DFT results

Crystal, Space group, Case, experimental value, Theory, Remark, Result
MgHgZn2Te4, P3m1, -, -, HSE06, -, electron band mass 0.10 m₀
AgMg₂GaSe₄, "I4̄2m, tetragonal", -, -, PBEsol, -, "theoretical direct gap Eg,dir 1.335 eV"
GaB2P3, P3m1, "+1.6% biaxial strain in the (0001) plane, other dimensions held", -, WC, -, strain energy per atom 5.488 meV per atom; average in-plane stress (tensile positive) 4.112 GPa
AuCu3-type LaPb₃, -, -, -, PBEsol, -, incompressibility 56 GPa
CsRb₂LaI₆, "R3, rhombohedral", -, -, PBEsol, -, elastic stiffness constant C44 2.96 GPa; Poisson's ratio (Voigt–Reuss–Hill average) 0.380; isotropic aggregate VP 1.753 km s⁻¹; S-wave velocity of the polycrystalline material 0.771 km s⁻¹; elastic Debye temperature θD 68.53 K
TiPtNiAl, F-43m, -, -, PET-OMat-S (machine-learned potential), without LO-TO splitting, ω_max(Γ) 287 1/cm
SrMg₄AsP₇, "P1, triclinic", -, -, r²SCAN, doubtful, static k value 22.7
Au₂SiS₃, "Cmc2₁, orthorhombic", -, -, rMGGAC, -, theoretical Eg 1.84 eV
CoB, P63/mmc, -, CoB (Pnma): volume = 7.86 Å³/atom (diffraction), HSE06, -, V/N 7.8 Å^3/atom
Cs2H2S, C2/c, -, -, WC, -, V/N 25.7 Å^3/atom
HfTi₃CN, "Amm2, orthorhombic", -, -, PET-MAD-S 1.6 (machine-learned potential), -, heat of formation -1.10 eV atom⁻¹
ordered Ba₀.₂₅Sr₀.₅Ca₀.₂₅S, "Cmmm, orthorhombic", -, -, LDA, doubtful, electron band mass 0.40 m₀